Relaxed structures from a DFT study of Sr on Al's site in MgAl2O4 (Fd-3m)

They can include metastable forms and reference structures, such as a clean host or a free molecule. Learned potentials proposed many of the starting structures, and made any amorphous part.

A periodic cell (Al23Mg12O48Sr, charge -1), relaxed in r2SCAN with forces of up to 0.11 eV/Å left:
84
Lattice="-8.0847 -4.0424 4.0424 -4.0424 4.0424 8.0847 -4.0424 8.0847 -4.0424" pbc="T T T"
Al -6.069 8.077 -2.011
Al -3.963 6.145 -1.928
O -5.921 6.159 -1.932
O -3.799 4.284 -1.778
O -9.904 3.982 -0.147
Al -8.019 4.042 -0.066
O -6.003 7.958 -0.105
Al -2.02 2.021 0
O -7.943 5.898 0.025
Al -6.062 6.063 -0.002
O -4.182 6.228 -0.025
O -3.928 1.899 0.116
O -6.12 4.169 0.102
Mg -11.18 4.922 0.944
Mg -7.102 1.01 1.011
Mg -7.092 9.096 0.993
O -7.937 4.1 1.817
O -8.321 7.843 1.786
O -3.938 0.102 1.916
O -2.137 1.909 1.918
Al -8.16 5.978 1.926
O -6.203 5.966 1.931
O -10.12 2.013 2.005
Al -4.04 2.02 2.02
Al -6.054 4.047 2.008
O -10.087 6.073 2.036
Al -10.024 0.088 2.1
O -5.944 2.13 2.12
O -4.143 3.938 2.122
O -8.139 -0.121 2.187
O -12.27 3.982 2.219
Mg -5.032 7.071 3.049
Mg -5.054 -1.013 3.057
Mg -9.026 3.165 3.098
O -8.326 5.794 3.799
O -10.339 7.842 3.802
O -8.207 -1.956 3.917
O -4.152 2.139 3.923
O -5.937 3.927 3.926
O -9.936 -0.122 3.985
Al -8.08 -0.002 4.043
Al -6.06 2.017 4.039
Al -4.03 4.04 4.03
Al -10.198 5.977 3.965
Sr -8.077 8.071 4.049
O -6.224 0.119 4.1
Al -12.19 4.041 4.105
O -7.958 1.954 4.165
O -10.307 4.099 4.187
O -12.1 5.898 4.181
O -7.841 10.357 4.283
Mg -11.112 1.01 5.021
Mg -7.075 5.017 5.048
Mg -11.131 9.096 5.032
O -8.024 0.118 5.899
O -3.927 4.154 5.938
O -10.192 5.967 5.92
Al -6.136 -0.084 5.988
O -6.154 1.887 5.969
O -12.021 4.169 6.004
Al -8.084 2.016 6.063
Al -10.116 4.046 6.069
Al -12.125 6.063 6.062
O -12.23 7.958 6.12
Al -14.136 8.078 6.055
O -10.003 2.13 6.18
O -8.197 3.926 6.187
O -14.056 6.159 6.203
O -5.967 6.197 6.154
Mg -9.067 -1.014 7.069
Mg -5.044 3.058 7.079
Mg -9.074 7.071 7.093
O -12.148 6.229 7.941
O -8.201 2.139 7.972
O -10.002 3.938 7.98
Al -10.104 2.019 8.083
Al -8.093 4.04 8.094
O -10.207 0.101 8.186
O -12.007 1.9 8.195
O -6.186 4.153 8.197
Al -14.053 6.146 8.158
O -13.902 4.285 8.325
O -10.205 1.909 9.986
Al -12.125 2.022 10.103

A periodic cell (Al23Mg12O48Sr, charge +1, atomic moments summing to 1.8 μB), relaxed in r2SCAN with forces of up to 0.10 eV/Å left:
84
Lattice="-8.0847 -4.0424 4.0424 -4.0424 4.0424 8.0847 -4.0424 8.0847 -4.0424" pbc="T T T"
O -5.906 6.156 -1.934
Al -3.971 6.175 -1.92
O -3.812 4.274 -1.794
O -9.927 3.986 -0.131
Al -8.031 4.041 -0.053
O -5.982 7.952 -0.11
Al -2.027 2.02 0.001
O -7.955 5.915 0.037
Al -6.061 6.062 -0.001
O -4.167 6.209 -0.039
O -3.926 1.902 0.115
O -6.141 4.172 0.108
Mg -11.173 4.983 0.95
Mg -7.062 1.011 1.014
Mg -7.057 9.122 0.962
O -7.952 4.095 1.844
O -8.311 7.85 1.792
O -3.929 0.099 1.911
O -2.139 1.907 1.913
Al -8.152 5.949 1.918
O -6.217 5.968 1.932
Al -2.029 0 2.02
O -10.143 1.985 1.981
Al -4.04 2.02 2.02
Al -6.051 4.039 2.02
Al -10.004 0.074 2.114
O -5.941 2.132 2.128
O -4.151 3.94 2.13
O -10.064 6.097 2.059
O -8.14 -0.107 2.167
O -12.255 3.986 2.196
Mg -5.055 -1.015 3.019
Mg -5.003 7.045 3.02
Mg -9.034 3.099 3.091
O -8.316 5.824 3.808
O -10.333 7.849 3.812
O -8.214 -1.928 3.91
O -4.154 2.137 3.925
O -5.945 3.925 3.933
O -9.959 -0.107 3.98
Al -8.082 -0.002 4.041
Al -6.053 2.019 4.039
Al -4.033 4.041 4.035
Al -10.208 5.952 3.972
Sr -8.082 8.083 4.041
O -6.205 0.103 4.103
Al -12.177 4.041 4.093
O -7.951 1.925 4.172
O -10.28 4.096 4.171
O -12.089 5.913 4.169
O -7.849 10.343 4.275
Mg -11.11 1.011 5.063
Mg -7.057 5.01 5.067
Mg -11.162 9.121 5.063
O -8.025 0.104 5.915
O -3.931 4.156 5.947
O -10.193 5.968 5.907
Al -6.161 -0.077 5.968
O -6.15 1.861 5.976
O -12.016 4.17 5.983
Al -8.086 2.02 6.07
Al -10.104 4.039 6.072
Al -12.125 6.062 6.062
O -5.972 6.221 6.15
O -12.234 7.954 6.142
O -9.996 2.133 6.181
O -8.191 3.926 6.178
O -14.056 6.156 6.218
Mg -9.103 -1.014 7.069
Mg -5.066 3.072 7.059
Mg -9.108 7.044 7.121
O -8.199 2.138 7.969
O -9.995 3.94 7.973
O -12.16 6.211 7.956
Al -10.103 2.019 8.083
Al -8.089 4.041 8.09
O -10.213 0.099 8.195
O -12.007 1.901 8.198
O -6.178 4.157 8.192
Al -14.042 6.172 8.153
O -13.916 4.275 8.313
O -10.211 1.906 9.985
Al -10.103 0 10.095
Al -12.121 2.019 10.097

A periodic cell (Al23Mg12O48Sr, charge +3), relaxed in r2SCAN with forces of up to 0.20 eV/Å left:
84
Lattice="-8.0847 -4.0424 4.0424 -4.0424 4.0424 8.0847 -4.0424 8.0847 -4.0424" pbc="T T T"
Al -6.056 8.058 -2.032
O -5.877 6.121 -1.946
Al -3.955 6.194 -1.933
O -3.811 4.294 -1.59
O -9.958 4.027 -0.121
O -5.941 7.906 -0.13
Al -8.072 4.041 -0.015
Al -6.044 6.003 -0.011
O -4.141 6.21 -0.04
Al -2.012 1.996 0.064
O -6.191 4.108 0.107
O -7.931 5.967 0.146
O -3.903 1.877 0.163
Mg -6.891 9.221 0.888
Mg -7.11 1.018 1.008
Mg -11.118 5.081 0.985
O -10.126 1.818 1.815
O -3.914 0.052 1.925
O -7.964 4.054 1.871
O -6.124 5.812 1.899
O -2.126 1.868 1.965
Al -6.049 3.943 2.024
Al -8.002 5.908 2.029
O -9.9 6.266 2.042
O -8.232 -0.087 2.145
Al -4.034 1.966 2.053
O -5.943 2.069 2.147
O -4.147 3.885 2.153
O -12.206 3.989 2.178
Al -10.072 0.043 2.337
O -7.409 7.982 2.32
Mg -4.926 6.945 2.845
Mg -9.068 3.004 3.034
Mg -5.05 -1.018 3.068
O -6.358 8.185 3.357
O -8.295 5.843 3.843
O -10.513 7.839 3.814
O -8.209 -1.911 3.913
O -5.942 3.881 3.948
Al -8.08 -0.001 4.042
O -4.156 2.104 3.956
Al -4.046 4.042 4.047
Al -10.196 5.934 3.952
O -9.945 -0.134 4.092
Al -6.049 1.991 4.066
Al -12.152 4.044 4.067
O -10.262 4.095 4.121
O -12.084 5.919 4.14
O -6.184 0.087 4.193
O -7.955 1.909 4.167
O -7.889 10.309 4.254
Sr -8.42 8.069 4.402
Mg -11.134 0.983 5.098
Mg -7.041 5.006 5.062
Mg -11.242 9.187 5.073
O -8.125 0.134 5.907
O -11.994 4.221 5.941
O -3.951 4.203 5.944
O -10.177 6.008 5.876
Al -6.369 -0.038 6.036
O -6.15 1.816 6.013
Al -12.116 6.124 6.042
Al -8.146 2.047 6.056
Al -10.094 4.069 6.056
O -14.027 6.315 6.123
O -6.017 6.275 6.148
O -10.048 2.174 6.17
O -8.194 3.933 6.172
O -12.233 8.019 6.189
Mg -5.059 3.072 7.046
Mg -9.14 -0.982 7.093
Mg -9.117 6.979 7.209
O -8.246 2.164 7.948
O -12.274 6.158 7.929
O -10.008 3.99 7.957
Al -14.158 6.216 8.001
Al -10.136 2.076 8.078
Al -8.095 4.042 8.098
O -10.237 0.157 8.19
O -12.04 1.939 8.2
O -6.17 4.151 8.195
O -10.231 1.973 9.987
Al -10.108 0.099 10.091
Al -12.15 2.052 10.092

A periodic cell (Al23Mg12O48Sr, atomic moments summing to 0.9 μB), relaxed in r2SCAN with forces of up to 0.12 eV/Å left:
84
Lattice="-8.0847 -4.0424 4.0424 -4.0424 4.0424 8.0847 -4.0424 8.0847 -4.0424" pbc="T T T"
Al -6.069 8.083 -2.016
O -5.915 6.16 -1.933
Al -3.968 6.175 -1.934
O -3.801 4.284 -1.782
O -9.91 3.992 -0.141
Al -8.026 4.041 -0.058
O -5.994 7.955 -0.104
Al -2.022 2.02 0
O -7.947 5.908 0.034
Al -6.061 6.062 -0.001
O -4.176 6.217 -0.036
O -3.926 1.902 0.116
O -6.129 4.169 0.101
Mg -11.178 4.949 0.946
Mg -7.076 1.016 1.011
Mg -7.075 9.111 0.978
O -7.942 4.089 1.826
O -8.321 7.84 1.781
O -3.933 0.099 1.913
O -2.14 1.909 1.914
Al -8.154 5.948 1.931
O -6.208 5.965 1.931
O -10.129 1.999 1.994
Al -4.04 2.019 2.02
Al -6.054 4.041 2.013
O -10.077 6.083 2.046
Al -10.012 0.084 2.112
O -5.94 2.131 2.125
O -4.148 3.94 2.127
O -8.139 -0.11 2.174
O -12.265 3.992 2.214
Mg -5.053 -1.018 3.035
Mg -5.018 7.055 3.033
Mg -9.029 3.134 3.095
O -8.324 5.804 3.8
O -10.343 7.84 3.803
O -8.21 -1.94 3.913
O -4.153 2.137 3.924
O -5.942 3.925 3.931
O -9.95 -0.11 3.985
Al -8.082 -0.002 4.041
Al -6.057 2.019 4.04
Al -4.034 4.041 4.035
Al -10.193 5.948 3.969
Sr -8.081 8.082 4.043
O -6.215 0.107 4.098
Al -12.182 4.041 4.098
O -7.954 1.937 4.169
O -10.298 4.089 4.182
O -12.09 5.908 4.177
O -7.842 10.361 4.282
Mg -11.113 1.015 5.047
Mg -7.074 5.018 5.05
Mg -11.146 9.111 5.049
O -8.026 0.107 5.908
O -3.93 4.157 5.943
O -10.192 5.965 5.916
Al -6.152 -0.086 5.972
O -6.15 1.869 5.974
O -12.022 4.169 5.995
Al -8.084 2.02 6.066
Al -10.11 4.041 6.07
Al -12.125 6.062 6.062
O -12.227 7.955 6.13
Al -14.139 8.083 6.055
O -9.998 2.131 6.183
O -8.192 3.925 6.182
O -14.057 6.16 6.209
O -5.973 6.213 6.151
Mg -9.089 -1.018 7.071
Mg -5.048 3.063 7.076
Mg -9.09 7.055 7.106
O -12.16 6.217 7.947
O -8.199 2.137 7.97
O -9.997 3.94 7.976
Al -10.103 2.02 8.083
Al -8.089 4.041 8.09
O -10.211 0.1 8.191
O -12.007 1.902 8.197
O -6.181 4.157 8.193
Al -14.057 6.175 8.156
O -13.905 4.284 8.323
O -10.209 1.909 9.984
Al -12.124 2.02 10.101

A periodic cell (Al23Mg12O48Sr, charge +2, atomic moments summing to 0.9 μB), relaxed in r2SCAN with forces of up to 0.27 eV/Å left:
84
Lattice="-8.0847 -4.0424 4.0424 -4.0424 4.0424 8.0847 -4.0424 8.0847 -4.0424" pbc="T T T"
Al -6.051 8.055 -2.026
O -5.879 6.119 -1.945
Al -3.956 6.2 -1.936
O -3.804 4.295 -1.583
O -9.948 4.03 -0.124
O -5.949 7.911 -0.128
Al -8.069 4.041 -0.018
Al -6.042 6.008 -0.006
O -4.138 6.215 -0.037
Al -2.011 1.991 0.064
O -6.186 4.108 0.099
O -7.928 5.973 0.147
O -3.902 1.878 0.161
Mg -6.895 9.214 0.897
Mg -7.111 1.02 1.005
Mg -11.116 5.068 0.983
O -10.121 1.818 1.82
O -3.914 0.055 1.925
O -7.961 4.052 1.861
O -6.119 5.809 1.902
O -2.126 1.866 1.964
Al -6.045 3.952 2.019
Al -7.996 5.907 2.038
O -9.905 6.266 2.036
O -8.228 -0.09 2.147
Al -4.032 1.97 2.055
O -5.942 2.071 2.146
O -4.145 3.882 2.15
O -12.204 3.993 2.183
Al -10.072 0.042 2.338
O -7.422 7.983 2.326
Mg -4.936 6.953 2.849
Mg -9.067 3.018 3.033
Mg -5.046 -1.021 3.068
O -6.364 8.185 3.368
O -8.3 5.842 3.84
O -10.519 7.839 3.805
O -8.207 -1.915 3.913
Al -8.08 -0.001 4.045
O -4.155 2.101 3.959
O -5.942 3.884 3.951
Al -4.048 4.042 4.048
Al -10.192 5.932 3.953
O -9.941 -0.133 4.094
Al -6.048 1.999 4.066
Al -12.156 4.044 4.072
O -10.267 4.093 4.12
O -12.087 5.913 4.138
O -6.184 0.09 4.189
O -7.956 1.914 4.164
O -7.885 10.31 4.26
Sr -8.433 8.068 4.413
Mg -11.138 0.986 5.097
Mg -7.051 5.01 5.052
Mg -11.238 9.182 5.069
O -8.13 0.132 5.904
O -11.996 4.216 5.949
O -3.953 4.2 5.943
O -10.178 6.009 5.879
Al -6.371 -0.036 6.037
O -6.151 1.82 6.011
Al -12.121 6.119 6.04
Al -8.145 2.05 6.055
Al -10.099 4.071 6.052
O -14.03 6.318 6.117
O -6.015 6.272 6.15
O -10.046 2.175 6.169
O -8.194 3.936 6.172
O -12.226 8.019 6.184
Mg -9.138 -0.986 7.097
Mg -5.049 3.068 7.056
Mg -9.114 6.982 7.205
O -8.243 2.163 7.947
O -12.275 6.152 7.927
O -10.008 3.987 7.958
Al -14.168 6.217 7.993
Al -10.138 2.072 8.075
Al -8.093 4.041 8.095
O -10.235 0.16 8.188
O -12.043 1.942 8.198
O -6.17 4.148 8.196
O -10.231 1.97 9.985
Al -10.104 0.09 10.087
Al -12.15 2.044 10.09

A periodic cell (Al51Mg26O104Sr, charge -1), relaxed in r2SCAN:
182
Lattice="12.1271 4.0424 0 4.0424 0 12.1271 0 -12.1271 4.0424" pbc="T T T"
Mg 9.074 1.015 1.019
O 4.162 0.03 1.82
O 1.914 -2.105 1.931
O 9.98 -2.126 1.913
O 12.231 0.148 1.94
Al 2.022 -4.02 2.036
Al 8.081 -2.017 2.02
Al 6.059 -0.004 2.014
Al 12.12 2.037 2.045
O 3.937 -4.138 2.135
O 6.181 -1.915 2.134
O 7.968 -0.107 2.138
O 10.192 2.127 2.138
Mg 7.084 -5.041 3.042
Mg 3.038 -0.961 3.046
Mg 11.101 -0.993 3.015
O 6.19 -8.204 3.94
O 11.989 -5.957 3.893
O 3.928 -5.937 3.93
O 10.189 -4.15 3.889
O 2.133 -4.144 3.938
O 7.973 -1.913 3.931
O 6.173 -0.118 3.93
Al 8.092 -8.089 4.044
Al 2.01 -6.064 4.028
Al 10.097 -6.066 4.025
Al 4.042 -4.03 4.044
Al 12.083 -4.021 3.981
Al 6.063 -2.019 4.043
Al 10.076 2.005 4.046
O 11.975 2.113 3.951
O 4.163 -10.306 4.069
O 1.825 -7.965 4.063
O 10 -7.98 4.148
O 8.194 -6.178 4.149
O 12.225 -2.093 4.13
Al 8.074 -0.006 4.05
O 5.952 -3.928 4.152
O 4.151 -2.117 4.151
O 1.812 0.032 4.17
O 9.98 0.1 4.154
O 8.181 1.895 4.166
Mg 0.929 -11.196 4.973
Mg 5.045 -7.081 5.023
Mg 9.118 -3.017 5.035
Mg 13.135 1.019 5.048
Mg 5.045 0.982 5.052
O 3.795 -8.333 5.804
O 8.198 -7.969 5.945
O 1.917 -6.201 5.947
O 10.01 -6.171 5.937
O 4.161 -3.922 5.946
O 12.157 -3.921 5.854
O 5.955 -2.121 5.947
Al 3.955 -10.201 5.967
O 5.926 -10.213 5.959
Al 1.926 -8.17 5.963
Al 12.129 -2.019 6.043
O 8.188 0.105 5.96
O 9.992 1.897 5.961
O 2.029 -10.097 6.072
Al 10.092 -8.085 6.068
Al 8.099 -6.052 6.063
O 7.994 -4.14 6.127
Al 6.079 -4.035 6.064
Al 4.042 -2.021 6.064
Al 10.106 0.001 6.064
Al 14.133 4.036 6.064
O 11.981 -8.208 6.189
O 6.175 -5.956 6.196
O 2.13 -1.92 6.18
O 10.221 -1.896 6.166
O 3.924 -0.12 6.181
O 12.025 -0.104 6.167
Mg 7.102 -9.086 7.085
Mg 11.153 -5.053 7.067
Mg 3.041 -5.026 7.075
Mg 7.077 -1.018 7.079
O 3.791 -10.373 7.837
O 1.76 -8.333 7.833
Al 1.921 -10.2 8.002
O 10.168 -8.22 7.987
O 8.062 -5.869 7.958
O 6.272 -4.074 7.958
Al 8.148 -4.003 8.049
O 3.934 -1.924 7.977
O 12.032 -1.894 7.961
O 10.233 -0.099 7.973
Sr 4.044 -8.088 8.087
Al 12.064 -8.123 8.121
Al 10.136 -2.004 8.081
Al 4.043 -0.011 8.083
Al 12.139 0.007 8.076
Al 14.149 2.02 8.084
O 12.15 -6.257 8.211
Al 6.163 -5.969 8.167
O 10.044 -3.907 8.181
O 8.238 -2.112 8.176
O 5.952 0.102 8.189
O 14.04 0.118 8.197
O 12.239 1.913 8.195
O 6.327 -7.835 8.338
O 4.294 -5.8 8.332
Mg 9.058 -7.074 9.102
Mg 5.048 -3.079 9.081
Mg 13.111 -3.04 9.084
Mg 9.112 0.994 9.111
O 12.218 -7.986 10.043
O 14.037 -6.17 9.973
O 8.232 -3.918 9.981
O 10.021 -2.126 9.989
O 4.148 0.096 9.992
O 12.245 0.108 9.989
O 14.031 1.916 9.993
Al 8.083 -10.107 10.126
O 6.056 -6.071 10.098
Al 12.113 -6.074 10.106
Al 10.12 -4.041 10.101
Al 8.092 -2.035 10.082
Al 6.063 -0.022 10.092
Al 14.154 0.005 10.113
Al 12.131 2.018 10.107
O 6.167 -9.968 10.222
Al 6.16 -7.997 10.209
Al 4.13 -5.968 10.202
O 10.202 -5.956 10.232
O 12.014 -4.158 10.223
O 6.172 -1.936 10.196
O 14.287 -1.913 10.211
O 7.981 -0.147 10.188
O 10.233 2.127 10.214
O 8.055 -8.205 10.317
O 3.923 -4.071 10.306
O 4.291 -7.835 10.369
Mg 3.04 -9.088 11.147
Mg 11.094 -9.11 11.135
Mg 11.138 -1.014 11.107
Mg 15.152 3.02 11.108
Mg 7.157 -4.973 11.196
O 7.987 -10.034 12.039
O 14.259 -8.198 12.018
O 12.018 -5.948 12.02
O 10.212 -4.147 12.021
O 7.983 -1.945 11.986
O 6.174 -0.141 11.987
O 14.221 -0.097 12.027
O 12.017 2.13 12.02
Al 6.075 -10.106 12.142
O 6.26 -8.204 12.107
Al 10.115 -6.061 12.144
O 3.922 -5.861 12.1
Al 12.12 -4.037 12.125
Al 6.065 -2.021 12.128
Al 14.151 -2.009 12.13
Al 8.108 -0.049 12.079
Al 10.104 2.01 12.124
O 4.157 -10.232 12.239
Al 8.129 -8.106 12.19
Al 4.02 -3.992 12.175
O 14.023 -3.923 12.23
O 12.238 -2.129 12.234
O 10.034 0.098 12.227
O 10.023 -7.976 12.281
O 8.223 -6.17 12.277
O 5.954 -3.901 12.268
O 4.146 -2.096 12.268
Mg 5.054 -7.069 13.11
Mg 13.128 -7.084 13.128
Mg 9.103 -3.02 13.147
O 5.952 -10.234 14.049
O 12.226 -3.928 14.031
Al 4.035 -10.111 14.133
O 8.222 -7.978 14.085
O 10.012 -6.168 14.063
Al 14.13 -4.045 14.122
O 3.905 -8.191 14.212
Al 10.125 -8.081 14.175
Al 8.092 -6.058 14.164
O 14.242 -5.959 14.234
O 6.175 -5.935 14.248
O 12.029 -8.198 14.266
Mg 7.073 -9.1 15.186

A periodic cell (Al23Mg12O48Sr, net moment 1 μB), relaxed in HSE06:
84
Lattice="-8.0847 -4.0424 4.0424 -4.0424 4.0424 8.0847 -4.0424 8.0847 -4.0424" pbc="T T T"
O -5.916 6.162 -1.933
Al -3.97 6.178 -1.94
O -3.804 4.278 -1.799
O -9.909 3.992 -0.143
Al -8.025 4.041 -0.058
O -5.993 7.955 -0.104
Al -2.024 2.02 -0.002
O -7.946 5.909 0.04
Al -6.061 6.062 -0.001
O -4.177 6.216 -0.042
O -3.927 1.902 0.117
O -6.129 4.169 0.101
Mg -11.18 4.95 0.944
Mg -7.078 1.017 1.011
Mg -7.072 9.114 0.975
O -7.941 4.089 1.825
O -8.318 7.846 1.798
O -3.933 0.101 1.913
O -2.141 1.909 1.914
Al -8.153 5.946 1.937
O -6.207 5.962 1.931
Al -2.028 -0.001 2.026
O -10.13 1.997 1.994
Al -4.04 2.02 2.02
Al -6.052 4.041 2.013
O -10.077 6.085 2.047
Al -10.013 0.083 2.111
O -5.939 2.13 2.126
O -4.147 3.939 2.127
O -8.144 -0.108 2.174
O -12.266 3.992 2.215
Mg -5.052 -1.02 3.037
Mg -5.015 7.052 3.031
Mg -9.027 3.132 3.097
O -8.323 5.809 3.801
O -10.326 7.846 3.806
O -8.213 -1.939 3.911
O -4.153 2.137 3.923
O -5.94 3.922 3.931
O -9.95 -0.108 3.98
Al -8.082 -0.002 4.041
Al -6.056 2.019 4.042
Al -4.033 4.041 4.035
Al -10.187 5.946 3.971
Sr -8.082 8.083 4.042
O -6.215 0.105 4.103
Al -12.182 4.041 4.098
O -7.952 1.936 4.172
O -10.299 4.09 4.183
O -12.084 5.909 4.178
O -7.843 10.357 4.281
Mg -11.113 1.017 5.046
Mg -7.074 5.014 5.05
Mg -11.149 9.114 5.052
O -8.021 0.105 5.909
O -3.93 4.159 5.941
O -10.193 5.962 5.917
Al -6.151 -0.086 5.973
O -6.15 1.868 5.974
O -12.022 4.169 5.995
Al -8.082 2.019 6.068
Al -10.11 4.041 6.071
Al -12.125 6.062 6.062
O -12.227 7.955 6.13
O -9.998 2.13 6.184
O -8.193 3.922 6.184
O -14.057 6.162 6.208
O -5.973 6.214 6.151
Mg -9.087 -1.019 7.072
Mg -5.048 3.067 7.075
Mg -9.093 7.052 7.108
O -12.166 6.216 7.947
O -8.2 2.137 7.97
O -9.996 3.939 7.977
Al -10.103 2.02 8.084
Al -8.089 4.041 8.09
O -10.211 0.101 8.191
O -12.007 1.902 8.197
O -6.183 4.159 8.194
Al -14.063 6.178 8.154
O -13.923 4.278 8.319
O -10.21 1.909 9.983
Al -10.097 -0.001 10.096
Al -12.125 2.02 10.1

A periodic cell (Al23Mg12O48Sr, charge -1), relaxed in HSE06:
84
Lattice="-8.0847 -4.0424 4.0424 -4.0424 4.0424 8.0847 -4.0424 8.0847 -4.0424" pbc="T T T"
Al -6.068 8.078 -2.012
Al -3.965 6.149 -1.928
O -5.923 6.16 -1.932
O -3.796 4.289 -1.776
O -9.907 3.981 -0.147
Al -8.023 4.041 -0.062
O -5.999 7.956 -0.106
Al -2.019 2.022 -0.001
O -7.942 5.896 0.023
Al -6.062 6.063 -0.001
O -4.183 6.232 -0.026
O -3.926 1.899 0.118
O -6.124 4.17 0.103
Mg -11.179 4.924 0.945
Mg -7.1 1.012 1.012
Mg -7.094 9.091 0.987
O -7.937 4.099 1.82
O -8.323 7.836 1.781
O -3.937 0.101 1.915
O -2.138 1.908 1.916
Al -8.158 5.974 1.923
O -6.2 5.966 1.931
O -10.121 2.012 2.004
Al -4.04 2.019 2.019
Al -6.055 4.047 2.008
O -10.085 6.07 2.038
Al -10.024 0.087 2.1
O -5.942 2.131 2.122
O -4.144 3.937 2.124
O -8.141 -0.121 2.188
O -12.271 3.981 2.218
Mg -5.055 -1.014 3.056
Mg -9.027 3.16 3.097
Mg -5.026 7.075 3.052
O -8.329 5.793 3.794
O -10.343 7.837 3.8
O -8.208 -1.958 3.916
O -4.153 2.139 3.92
O -5.937 3.925 3.926
O -9.936 -0.12 3.983
Al -8.082 -0.003 4.041
Al -6.061 2.017 4.04
Al -4.032 4.041 4.032
Al -10.199 5.976 3.966
Sr -8.079 8.077 4.047
O -6.229 0.117 4.103
Al -12.185 4.042 4.101
O -7.956 1.953 4.168
O -10.303 4.101 4.187
O -12.099 5.896 4.182
O -7.837 10.362 4.286
Mg -11.112 1.012 5.023
Mg -7.078 5.015 5.045
Mg -11.136 9.092 5.03
O -8.021 0.119 5.895
O -3.926 4.155 5.939
O -10.192 5.966 5.923
Al -6.136 -0.087 5.988
O -6.155 1.886 5.969
O -12.02 4.171 6
Al -8.083 2.018 6.063
Al -10.116 4.047 6.069
Al -12.125 6.064 6.062
O -12.23 7.956 6.124
Al -14.135 8.077 6.056
O -10.001 2.131 6.182
O -8.198 3.926 6.186
O -14.057 6.159 6.201
O -5.969 6.196 6.154
Mg -9.066 -1.014 7.069
Mg -5.043 3.061 7.081
Mg -9.072 7.075 7.098
O -12.15 6.231 7.941
O -8.203 2.139 7.971
O -9.999 3.938 7.98
Al -10.104 2.02 8.083
Al -8.091 4.041 8.092
O -10.209 0.101 8.187
O -12.005 1.899 8.197
O -6.184 4.155 8.197
Al -14.052 6.148 8.157
O -13.901 4.289 8.328
O -10.208 1.907 9.985
Al -12.126 2.022 10.105

A periodic cell (Al23Mg12O48Sr, net moment 1 μB), relaxed in HSE06 with forces of up to 0.18 eV/Å left:
84
Lattice="-8.0847 -4.0424 4.0424 -4.0424 4.0424 8.0847 -4.0424 8.0847 -4.0424" pbc="T T T"
Al -6.058 8.085 -2.011
O -5.907 6.167 -1.924
Al -3.955 6.159 -1.916
O -3.802 4.288 -1.775
O -9.904 3.987 -0.146
O -5.988 7.969 -0.101
Al -2.015 2.018 -0.001
Al -8.025 4.037 -0.046
O -7.938 5.899 0.028
Al -6.054 6.063 0.007
O -4.177 6.229 -0.021
O -3.922 1.899 0.12
O -6.13 4.164 0.107
Mg -11.172 4.936 0.947
Mg -7.078 1.01 1.012
Mg -7.091 9.099 0.989
O -7.941 4.103 1.835
O -8.314 7.841 1.802
O -3.926 0.094 1.911
O -2.136 1.904 1.914
Al -8.133 5.977 1.933
O -6.199 5.963 1.929
O -10.121 1.993 1.99
Al -4.037 2.017 2.018
Al -6.051 4.045 2.01
Al -10.041 0.074 2.113
O -5.941 2.132 2.123
O -4.144 3.935 2.125
O -10.077 6.091 2.058
O -8.161 -0.114 2.16
O -12.255 3.991 2.227
Mg -5.044 -1.023 3.036
Mg -5.031 7.074 3.036
Mg -9.013 3.111 3.089
O -8.318 5.83 3.805
O -10.377 7.859 3.813
O -8.197 -1.946 3.911
O -4.152 2.137 3.918
O -5.94 3.923 3.929
O -9.924 -0.119 4.001
Al -8.08 -0.01 4.026
Al -6.051 2.024 4.031
Al -4.031 4.043 4.029
Al -10.158 5.881 3.966
O -6.223 0.108 4.066
Al -12.183 4.035 4.102
Sr -8.143 8.109 4.065
O -7.947 1.925 4.184
O -10.288 4.064 4.184
O -12.044 5.932 4.168
O -5.91 8.311 4.26
O -7.844 10.368 4.287
Mg -11.113 1.01 5.032
Mg -7.071 5.023 5.049
Mg -11.196 9.176 5.118
Al -6.098 -0.09 5.889
O -7.971 0.094 5.94
O -3.925 4.162 5.933
O -10.172 5.964 5.905
O -6.13 1.859 5.97
O -12.016 4.184 5.991
Al -8.066 2.016 6.072
Al -10.102 4.033 6.076
Al -12.113 6.069 6.067
O -12.223 7.95 6.133
Al -14.14 8.077 6.052
O -9.987 2.121 6.183
O -8.184 3.918 6.183
O -14.049 6.163 6.194
O -5.97 6.202 6.161
Mg -9.097 -1.025 7.066
Mg -5.04 3.076 7.071
Mg -9.07 7.07 7.11
O -12.166 6.209 7.948
O -8.197 2.142 7.967
O -9.992 3.937 7.972
Al -10.107 2.017 8.078
Al -8.082 4.048 8.09
Al -14.068 6.163 8.148
O -10.208 0.102 8.186
O -12.008 1.908 8.19
O -6.176 4.156 8.197
O -10.202 1.907 9.976
Al -12.125 2.023 10.096
